BaSnF6 (space group Fm-3m) by DFT-LDA => V/N 22.7 Å³/atom
SrY₃Zn₄ (space group P4/mmm) by GGA-PBEsol => density of states within about 0.4 eV of the Fermi energy 0.819 states/eV per atom
pyrite-type magnesium ditelluride by r2SCAN meta-GGA => unit-cell edge length a 7.079 angstrom, volumetric mass density 5.233 g cm⁻³, mean nearest-neighbour distance 2.832 angstrom, shortest interatomic contact 2.766 angstrom [measured: a = 7.025 Å (diffraction)]
HfZr₂Ga₂ (100) (space group P4/mbm), thickness t = 7.2 Å by r2SCAN meta-GGA => mean nearest-neighbour distance 2.709 angstrom, film thickness measured between the outermost atomic centers 5.910 angstrom, shortest interatomic contact 2.569 angstrom
NbIn (space group I4/mmm) by r2SCAN meta-GGA => density of states within about 0.4 eV of the Fermi energy 0.601 states/eV per atom
HfZr₂S₆ (space group R3̄) by r²SCAN+D3(BJ) => V/N 22.6 Å³/atom
Cs₂RbNbOF₅ (space group I4mm) by AM05 (remark: doubtful: the average over energy may be far from the value at the Fermi level itself, and can even change the other way) => density of states within about 0.2 eV of the Fermi energy 0.548 states/eV per atom
TiSnS₄ (space group P3̄m1), neutral vacant S site (site 1 of 4), 36-atom supercell, referenced to the pure elements by rVV10 => ΔEf 1.74 eV
CsCuS (space group Cmcm), neutral S-on-Cu antisite defect, 36-atom host supercell by DD-r²SCANH (remark: doubtful: the k-mesh, or the interpolation on it, may be too coarse) => calculated largest energy gap near the Fermi level 2.579 eV
SnSeS, sheet by rSCAN => ionization potential 6.55 eV
Cr₂Rh (space group Fd3̄m), Au substituting for Rh, 1 of 8 replaced by HSE06 hybrid DFT (remark: doubtful: the cell isn't fully relaxed) => density of states within about 0.4 eV of the Fermi energy 0.548 states/eV per atom
InGa3Al3As7 (space group Cm) by GGA-PBEsol => calculated largest energy gap near the Fermi level 0.223 eV, calculated HOMO-LUMO gap 0.223 eV